We ran r²SCAN+rVV10 on the (10-11) surface of Cs2MgP2O6 (R-3m) and found that its γ_surf is 0.67 J m-2.

When Mn5Sn7 (I4mm) is calculated with r2SCAN (remark: the magnetic order is undecided), the net magnetization is 0.91 Bohr magnetons per atom.

When monoclinic Mo₂Si₂O₇ (C2/m) is calculated with r²SCANh, the site magnetic moment (max.) is 1.71 μ_B and the μ_0M_s is 0.00 T.

When monoclinic lanthanum tantalate (C2/c) is calculated with r²SCAN, at 300 K with vibrations, the r2SCAN volume at 300 K including vibrational effects is 13.96 Å3/atom. Measurements on LaTaO4 (Cmc21) find a volume of 13.63 Å³/atom (diffraction).

When monoclinic Ge₂SeS (P2₁) is calculated with r²SCAN+rVV10, the mean atomic volume is 25.2 Å3/atom.

When orthorhombic CaLa(O₂)₂F (Cmcm) is calculated with HSE06, the theoretical energy band gap is 4.92 eV.

When trigonal Cs₂Au₅In₈ (P3m1) (spin-orbit: if heavy) is calculated with the Boltzmann equation for a metal (r²SCAN, scaled by Ziman's formula, with PBEsol's spin-orbit correction), the phonon contribution to the resistivity at 77 K from Ziman's formula with the r2SCAN functional and any spin-orbit coupling (SOC) correction is 7.96 uOhm cm.

We ran RPBE on cubic Ca₃NdO₄ (Pm3̄m) (compare: mixture) (remark: 4f levels left out) and found that its RPBE equilibrium volume is 15.18 Å3/atom and its formation energy computed using the RPBE functional is -2.636 eV atom⁻¹.